First-principles data

At the HSE06 hybrid DFT level, the (110) face of gadolinium chromium oxide GdCrO₄ (I4₁/amd) (t_film = 10.1 Å) shows a maximum local spin moment of 6.947 Bohr magnetons. According to AM05, tetragonal perovskite KMnF₃ (I4/mcm) has a maximum local spin moment of 4.479 Bohr magnetons. Measurements on KMnF3 (Pnma) find an ordered moment of 4.8 μB (for Mn, 10 K, neutron powder diffraction). According to GGA-PBEsol, U₂O₂Te(101) (I4/mmm) (t_film = 7.4 Å) has a maximum local spin moment of 2.088 Bohr magnetons. At the r2SCAN meta-GGA level, a neutral F vacancy in Na3MoO3F3 (R3) (30-atom cell) (remark: doubtful: the result may have an error that comes from the set-up or the analysis) shows a maximum local spin moment of 0.346 Bohr magnetons.